Calculated properties

CrSi2 (Fm-3m) was studied in MACE-MPA-0 (machine-learned potential) (remark: without LO-TO splitting), where its highest optical phonon frequency at Γ equals 323 cm⁻¹. When CrSi2 (P6422) is measured, the highest zone-centre phonon is 456 cm⁻¹ (single crystal, 295 K, circularly polarised Raman).
zinc blende gallium(III) phosphide (F-43m, cubic) was studied in DFT (PBE) (remark: without LO-TO splitting), where its highest optical phonon frequency at Γ equals 353 cm⁻¹. Measurements on it find a highest zone-centre phonon of 367 cm⁻¹ (zinc blende, Raman spectroscopy).
molybdenum phosphide (MoP) (P-6m2, hexagonal) ((0001) plane strained biaxially by -2.4%, remaining dimensions unchanged) was studied in DFT (PBE) (remark: without LO-TO splitting), where its highest optical phonon frequency at Γ equals 430 cm⁻¹. Experiment gives unstrained MoP (P-6m2) a highest zone-centre phonon of 409 cm⁻¹ (single crystal, Raman at room temperature).
Within DFT (PBE), Sr2TiPbO6 (Fm-3m, cubic) (constrained to the Ba2TiPbO6 lattice) (remark: without LO-TO splitting) is found to have a highest optical phonon frequency at Γ of 690 cm⁻¹.
Within SevenNet-l3i5 (machine-learned potential), Al2AsSb (P-4m2, tetragonal) (+2% (001) biaxial strain) (remark: without LO-TO splitting) is found to have a highest optical phonon frequency at Γ of 318 cm⁻¹.
Within PET-OMat-S (machine-learned potential), HfZr7N8 (I4/mmm) (remark: without LO-TO splitting) is found to have a highest optical phonon frequency at Γ of 475 cm⁻¹.
Within MACE-MPA-0 (machine-learned potential), elpasolite-type Cs2AgInF6 (remark: without LO-TO splitting) is found to have a highest optical phonon frequency at Γ of 445 cm⁻¹.
Within DFT-LDA, KIn2Cl3 (Immm, orthorhombic) (remark: without LO-TO splitting) is found to have a highest optical phonon frequency at Γ of 160 cm⁻¹.
Within CHGNet 0.3.0 (machine-learned potential), B2 nickel titanium (remark: without LO-TO splitting) is found to have a highest optical phonon frequency at Γ of 116 cm⁻¹.
Within MACE-MPA-0+D3(BJ) (machine-learned potential), YBiAl2O6 (I-42m, tetragonal) (remark: without LO-TO splitting) is found to have a highest optical phonon frequency at Γ of 760 cm⁻¹.
Within SevenNet-0 (machine-learned potential), Gd2Au2GaP (P-6m2, hexagonal) (remark: without LO-TO splitting) is found to have a highest optical phonon frequency at Γ of 237 cm⁻¹.
Within DFT (PBE), Ga2ScN3 (P6_3mc, hexagonal) (constrained to the Ga2AlN3 lattice) (remark: without LO-TO splitting) is found to have a highest optical phonon frequency at Γ of 786 cm⁻¹.